First-principles data

Q: What does GGA-PBEsol give for CoPt8 in #139 ((001)-plane biaxial strain: -0.75%)?
A: The atomic volume is 14.5 Å³ per atom.

Q: What does PET-MAD-S 1.6 (machine-learned potential) give for ordered K0.5Na0.5SnBi in #99?
A: The Hill shear modulus is 2.48 GPa, the polycrystalline Young's modulus (Hill) is 7.12 GPa, the elastic stiffness coefficient c11 is 26.43 GPa, the elastic stiffness coefficient c12 is 22.32 GPa, the elastic stiffness coefficient c13 is 10.39 GPa and the elastic stiffness coefficient c33 is 24.57 GPa.

Q: What does r²SCAN give for CdIn2S4 in I-42m (+3% shear strain between [001] and [100])?
A: The low-frequency dielectric constant is 9.0.
Experimentally, unstrained CdIn2S4 (Fd-3m) has a static permittivity of 17.

Task: estimate the GGA-PBEsol result for Rb3K3TeS2Se3 in #146.
Answer: atomic volume 35.6 Å³ per atom

Q: What does r²SCAN+rVV10+SOC give for Zn2MoWS8 in P2?
A: The formation enthalpy is -0.54 eV/atom.

Q: What does GGA-PBEsol give for delta-AuSn ((0001)-plane biaxial strain: +2.4%) (remark: without LO-TO splitting)?
A: The highest optical phonon frequency at Γ is 172 1/cm.

Q: What does GGA-PBEsol give for MgCuP in P-62m?
A: The atomic volume is 14.4 Å³ per atom.

Q: What does rVV10 give for MgSnS2 in #186?
A: The theoretical band gap is 1.10 eV.

Q: What does r²SCAN give for HfNbTi2C4 in #65?
A: The lattice parameter along the a axis is 6.311 Å, the lattice constant b is 8.890 Å, the unit-cell edge length c is 3.151 Å, the theoretical density is 7.798 g/cm^3 and the average nearest-neighbor distance ⟨dNN⟩ is 2.212 Å.

Q: What does GGA-PBEsol give for Rb6H4IBr in #12 (remark: without LO-TO splitting)?
A: The highest optical phonon frequency at Γ is 652 1/cm.

Task: estimate the LDA result for LaTaNbAu2 in #119.
Answer: theoretical band gap 0.00 eV

Q: What does HSE06 give for ZrFeRhGa in F-43m (at 6 GPa)?
A: The theoretical band gap is 0.87 eV.

Q: What does PET-MAD-S 1.6 (machine-learned potential) give for WMo8 in #139?
A: The atomic volume is 15.8 Å³ per atom.

Task: estimate the r²SCAN+rVV10 result for Zr3SSeTe4 in #156.
Answer: lowest zone-centre optic mode frequency (negative when imaginary) 19.12 1/cm

Q: What does MACE-MPA-0+D3(BJ) (machine-learned potential) give for BiSBr in #11?
A: The atomic volume is 30.4 Å³ per atom.
Measurements on BiSBr (Pnma) find a volume of 26.00 Å³/atom (diffraction).

Task: estimate the HSE06 result for BaGa2O4 in #40.
Answer: atomic volume 15.9 Å³ per atom

Q: What does r²SCAN give for GeBiF5 in #15?
A: The lattice parameter along the a axis is 8.764 Å, the lattice constant b is 7.375 Å, the unit-cell edge length c is 8.631 Å, the theoretical density is 4.760 g/cm^3, the average nearest-neighbor distance ⟨dNN⟩ is 2.060 Å and the interaxial angle β in the conventional cell is 109.6 deg.

Q: What does PET-OMAD-S (machine-learned potential) give for Nb2Pt in P4/nmm (remark: without LO-TO splitting)?
A: The highest optical phonon frequency at Γ is 214 1/cm.

Q: What does PET-OMat-S+D3(BJ) (machine-learned potential) give for BiSb3S2Te4 in R3m (remark: without LO-TO splitting)?
A: The highest optical phonon frequency at Γ is 210 1/cm.

Q: What does HSE06 give for InGa5BP7 in #160?
A: The theoretical Eg (direct) is 0.725 eV and the harmonic average of the effective mass of holes over crystal directions is 0.348 m_e.

Q: What does GGA-PBEsol give for HfAg2 in P6/mmm?
A: The elastic stiffness coefficient c13 is 67.45 GPa, the elastic stiffness coefficient c33 is 232.8 GPa, the elastic stiffness coefficient c44 is 31.35 GPa, the polarization-averaged intraband plasma energy is 5.262 eV, the intraband plasma energy for polarisation parallel to the basal plane is 4.771 eV and the free-carrier plasma energy in the c direction is 6.126 eV.

Task: estimate the HSE06+D3(BJ) result for CuSeO3 in #2 (remark: not the ground state).
Answer: largest atomic spin magnetic moment 0.751 Bohr magnetons
Experiment gives CuSeO3 (monoclinic, P21/c) an ordered moment of 0.46 μB (for Cu, 1.5 K, neutron diffraction).

Task: estimate the HSE06 result for CaCu2Sn in #123 (in the unit cell of CaPd2Sn).
Answer: electronic density of states near the Fermi level (within about 0.2 eV) 0.374 states/eV per atom and mean carrier speed at the Fermi energy 8.059 10⁵ m/s

Task: estimate the rVV10 result for TiSn2Se6 in #12.
Answer: lowest zone-centre optic mode frequency (negative when imaginary) -92.65 1/cm

Task: estimate the HSE03 result for Hf6Mo3Tl2In in #65.
Answer: atomic volume 20.2 Å³ per atom

Task: estimate the EAM (force field) result for Ni3Pd in #139.
Answer: elastic stiffness coefficient c44 88.41 GPa, VRH Poisson's ratio 0.332, polycrystalline P-wave velocity 4.927 km s⁻¹, polycrystalline shear wave velocity 2.474 km s⁻¹ and ΘD (elastic) 360.6 K

Q: What does r²SCAN give for Ga5P3As2 in Cm (at 1 GPa)?
A: The theoretical Eg (direct) is 1.835 eV.
Experiment gives GaP0.6As0.4 (alloy, F-43m) a smallest direct gap of 2.16 eV (polycrystal, 1e+17 carriers per cm³, 300 K, electroreflectance).

Task: estimate the HSE06 result for TiRu5Si4 in P4/mmm.
Answer: elastic stiffness coefficient c33 558.2 GPa, elastic stiffness coefficient c44 64.35 GPa, VRH Poisson's ratio 0.323, polycrystalline P-wave velocity 7.008 km s⁻¹, polycrystalline shear wave velocity 3.586 km s⁻¹ and ΘD (elastic) 513.7 K

Task: estimate the GGA-PBEsol result for TaRh2Ga in P4/mmm.
Answer: bulk resistivity × MFP, directional mean 9.188 10⁻¹⁶ Ω m², in-plane ρ0 × λ (⊥ c) 8.675 10⁻¹⁶ Ω m², ρ0λ along c 10.42 10⁻¹⁶ Ω m², VRH Poisson's ratio 0.305, polycrystalline P-wave velocity 5.392 km s⁻¹ and polycrystalline shear wave velocity 2.856 km s⁻¹

Task: estimate the HSE06 result for PdPtGeSi in Pmc21 (on the lattice of CoPtGeSi).
Answer: theoretical band gap 0.00 eV

Task: estimate the GGA-PBEsol result for TaWIr6 in #123.
Answer: B0 368 GPa

Q: What does LC-ωPBE give for ordered Sc0.75Al0.25N in #221?
A: The theoretical band gap is 6.33 eV.